Calculated properties

| Crystal | Space group | Case | Functional | Remark | Result | expt. |
|---|---|---|---|---|---|---|
| GaIn2P3 | I-4m2, No. 119 | (100) face, 8.1 Å thin film | PBEsol+D3(BJ) | - | ionization energy 5.08 eV | - |
| Ga2SeS | P3m1, No. 156 | two-dimensional crystal, 4L | HSE | - | theoretical direct band gap 2.308 eV | - |
| Sr2TiZrO6 | P4/mcc | - | GGA-PBEsol | - | highest Γ-point phonon frequency of the simulation cell 842.0 cm^-1 | - |
| nickel monohydride | Fm-3m, No. 225 | - | BLYP | - | average vF 3.860 10⁵ m/s | - |
| Zn3S2Se | Cm, No. 8 | neutral sulfur monovacancy (VS) (site 1 of 2), +1.2% biaxial strain in the (11-20) plane (cubic {110}), 24-atom supercell, referenced to the pure elements | LDA | doubtful: it includes the strain energy of another functional's geometry | energy of formation 4.46 eV | - |
| Sc2GeSb2Se7 | P-3m1 | I substituting for Se (next to 6 Sb), 4.76% I | rev-vdW-DF2 | - | unit-cell parameter a 3.972 Å; c 22.53 Å; average of the 6 shortest interatomic distances from the doping site 3.214 Å; volumetric strain based on volume per atom 1.359 % | - |
| GeSi3C3Sn | Cm | P substituting for Si (next to 2 C), 8.33% P | GGA-PBE | - | mean density of states in a window of roughly ±0.4 eV centred on EF 0.108 states/eV per atom | - |
| TaCu3Te3Se | R3m, No. 160 | - | PET-OMat-S+D3(BJ) (machine-learned potential) | - | volume per atom 23.8 Å³/atom | - |
| strontium zinc oxysulfide | Cmcm, No. 63 | - | GGA-PBEsol | - | harmonic average of the effective mass of holes over crystal directions 0.597 m_e; isotropic shear modulus μ (Hill approximation) 41.06 GPa; Young's modulus E in the Hill approximation 103.9 GPa | - |
| yttrium orthocobaltite | R-3c, No. 167 | - | GGA-PBEsol | doubtful: it includes the strain energy of another functional's geometry | formation enthalpy -2.32 eV per atom | - |
| Pt2LaGeSi | P4/nmm, No. 129 | - | GGA-PBE | - | unit-cell parameter a 4.361 Å; c 10.06 Å; calculated density 10.93 g/cc; mean nearest-neighbour (NN) spacing 2.659 Å; shortest nearest-neighbor distance 2.454 Å | - |
| CaMnSi | P4/nmm | - | MACE-MPA-0 (machine-learned potential) | - | volume per atom 20.0 Å³/atom | volume = 20.81 Å³/atom (diffraction) |
| MgCd2ZnTe4 | Amm2 | Sb substituting for Te (next to 2 Cd, 1 Mg and 1 Zn), 1 in 16 | GGA-PBEsol | - | substitution energy E_sub 1.73 eV | - |
| Si6CN7 | P-3, No. 147 | distant pair | SevenNet-l3i5 (machine-learned potential) | - | energy change ΔE on forming the pair from isolated defects -0.131 eV | - |
| As4P3Br3 | - | neutral phosphorus monovacancy (VP) (site 2 of 3) in a sheet, 30-atom host supercell | LDA | doubtful | electron affinity (EA) 5.09 eV | - |
| hafnium germanate | Cmmm, No. 65 | - | GGA-PBEsol | - | harmonic average of the effective mass of holes over crystal directions 1.643 m_e | - |
| Al4PAs2Sb | Pmm2, No. 25 | neutral antimony monovacancy (VSb), 32-atom host supercell | GGA-PBE | - | net magnetic moment of the simulation cell (spin only) 1 Bohr magnetons | - |
| Bi2Sb2Se3Te3 | C2/m, No. 12 | two-dimensional crystal, 2L | PBE+D3(BJ) | - | electron affinity (EA) 4.63 eV | - |
| ZnCdO2 | P3m1, No. 156 | (11-20) face, 6.8 Å thin film | r²SCAN | - | ionization energy 5.90 eV | - |
| Al3Ga2P2As3 | Imm2, No. 44 | (100) face, 8.0 Å thin film | GGA-PBE | - | mean nearest-neighbour (NN) spacing 2.391 Å; z_max − z_min of the slab's atomic positions 6.601 Å; shortest nearest-neighbor distance 2.342 Å | - |
| HgCd3Te4 | P-43m, No. 215 | - | r²SCAN | - | Debye temperature ΘD from the average sound velocity 153.7 K | - |
| 2H-gallium monoarsenide | - | (11-20) face, 12.0 Å thin film | GGA-PBEsol | - | mean nearest-neighbour (NN) spacing 2.443 Å; z_max − z_min of the slab's atomic positions 10.46 Å; shortest nearest-neighbor distance 2.416 Å | - |
| Ti2PbCaO6 | I-42m, No. 121 | - | SevenNet-l3i5+D3(BJ) (machine-learned potential) | - | formation enthalpy -2.78 eV per atom | - |
| Ga3In2AlSb6 | P31m, No. 157 | - | GGA-PBEsol | - | theoretical energy gap 0.00 eV | - |
| InScY2N4 | Pmmm, No. 47 | neutral antisite scandium on the yttrium sublattice (ScY), 32-atom host supercell | GGA-PBE | - | avg. 1NN radial relaxation around the defect (+ outward, − inward) -0.064 Å; maximum atomic displacement in the host lattice 0.068 Å | - |
| Sn3S2Se4 | Cm, No. 8 | - | PET-OMat-S+D3(BJ) (machine-learned potential) | - | volume per atom 24.8 Å³/atom | - |
| 211 MAX phase Zr2CAl | - | (10-10) face, 14.2 Å thin film | GGA-PBE | - | mean density of states in a window of roughly ±0.2 eV centred on EF 0.523 states/eV per atom | - |
| Mo3NbC2N2 | P3m1, No. 156 | carbon-site phosphorus (PC) (next to 6 Mo), 1 out of 8 | LDA | - | mean density of states in a window of roughly ±0.4 eV centred on EF 0.306 states/eV per atom | - |
| AlNb2N3 | C2/m, No. 12 | (100) face, 4.7 Å thin film | GGA-PBEsol | - | mean density of states in a window of roughly ±0.2 eV centred on EF 0.524 states/eV per atom | - |
| Ga2AlN3 | Imm2 | neutral O interstitial, 30-atom cell, from the pure elements | revPBE | doubtful: it includes the strain energy of another functional's geometry | energy of formation 2.44 eV | - |
| InSe | R3m | sheet, 1 layer | revPBE+D3(BJ) | - | theoretical energy gap 1.73 eV | InSe (gamma, layered, R3m): optical gap = 1.9 eV (few layers, 2 layers, photoluminescence) |
| Os2ThSi2 | I4/mmm, No. 139 | - | r²SCAN | - | unit-cell parameter a 4.225 Å; c 9.758 Å | a = 4.19 Å |